First-principles data

monoclinic intermetallic PdAu2Sn6(1 0 0) surface (C2/m, #12), thickness t = 5.0 Å by r²SCAN -> density of states within about 0.2 eV of the Fermi level 0.441 states/eV per atom
hexagonal strontium oxychloride (P6_3mc, #186), neutral Cl-site vacancy (4-fold site), 44-atom cell, chemical potentials of the pure elements by GGA-PBEsol -> formation energy 4.51 eV
rhombohedral intermetallic TiMo4(0001) surface (R-3m, #166), thickness t = 4.5 Å by r²SCAN -> surface energy 3.01 J/m2
Zn8SeTe7 (Pmm2), Cu substituting for Zn (site 5 of 6), 1 in 16 by r²SCAN+D4 -> substitution energy 1.32 eV
monoclinic Hf3Co4Ge2Si2 (C2/m, #12), Sc at the Hf position (6-fold site), 1 of 9 replaced by GGA-PBEsol -> density of states within about 0.4 eV of the Fermi level 0.649 states/eV per atom
Ca2Ni2Ga3 (C2/m) by GGA-PBEsol -> density of states within about 0.2 eV of the Fermi level 0.420 states/eV per atom
Y2TeSe (P4mm) by HSE -> density of states within about 0.4 eV of the Fermi level 0.426 states/eV per atom
monoclinic Sb6S4Te5 (C2/m, #12) by HSE06+D3 -> calculated band gap 0.75 eV
Mo3Ni (Pm-3n), neutral Mo vacancy, 32-atom cell by GGA-PBEsol -> density of states within about 0.4 eV of the Fermi level 1.070 states/eV per atom
orthorhombic intermetallic MoPd2 (Immm, #71) by r²SCAN -> density 11.50 g/cm³, mean distance to the nearest neighbour 2.728 Å, mean distance from Pd to its 12 nearest neighbours 2.760 Å
tetragonal BaCo2Si2 (barium cobalt silicide) (I4/mmm, #139), (1 0 0) surface, thickness t = 7.8 Å by MACE-MPA-0 (machine-learned potential) -> surface energy 1.22 J/m2
Nb2RhAl3 (P63/mmc), neutral Nb-on-Al antisite, 36-atom cell, from the pure elements by HSE (remark: doubtful: it includes the strain energy of another functional's geometry) -> formation energy 1.22 eV
glaserite-type Cs3NaMo2O8, neutral He in an interstitial position, 28-atom cell, chemical potentials of the pure elements by r²SCAN -> formation energy 0.39 eV
tetragonal thorium tetrachloride(1 0 0) surface (I4_1/a, #88), thickness t = 12.9 Å by HSE -> surface energy 0.10 J/m2
hexagonal dihafnium sulfide (P6_3/mmc, #194), Pd at the Hf position, 1 of 16 replaced by HSE -> density of states within about 0.4 eV of the Fermi level 0.318 states/eV per atom
TiCoPtAl (I-4m2), V substituting for Ti, 1 in 8 by LDA -> density of states within about 0.4 eV of the Fermi level 0.699 states/eV per atom, spin polarisation near the Fermi level 6.57 %, net spin moment of the cell 1.077 μB, largest spin moment on one atom 0.715 μB
orthorhombic MgZn2S2Te(1 0 0) surface (Imm2, #44), thickness t = 8.0 Å by TASK -> calculated smallest direct gap 3.142 eV
rhombohedral Pb2Sn2S3Se(10-10) surface (R-3m, #166), thickness t = 4.8 Å by GGA-PBEsol -> electron affinity 4.07 eV
Ba3Si2As4 (C2/c) by GGA-PBEsol -> volume 29.6 Å³/atom [experiment: volume = 30.00 Å³/atom (diffraction)]
tetragonal Li2Ag2TiS4 (lithium silver titanium sulfide) (I-42m, #121), Sb at the Ti position, 1 of 4 replaced by r²SCAN -> substitution energy 5.88 eV
trigonal KNiRhCl6 (potassium nickel rhodium chloride) (P312, #149), neutral interstitial Cl, simulation box of 27 atoms by r²SCAN -> net spin moment of the cell 6.999 μB, largest spin moment on one atom 1.587 μB
orthorhombic Mn2SeSO8 (Amm2, #38) by GGA-PBEsol -> electron effective mass 1.25 m_e
CuNbO3 (P-1), (010) surface, 18.0 Å film by r²SCAN -> surface energy 0.75 J/m2
tetragonal LaIrSbO (P4/nmm, #129), neutral Sb on the Ir site, simulation box of 32 atoms by r²SCAN -> density of states within about 0.4 eV of the Fermi level 0.270 states/eV per atom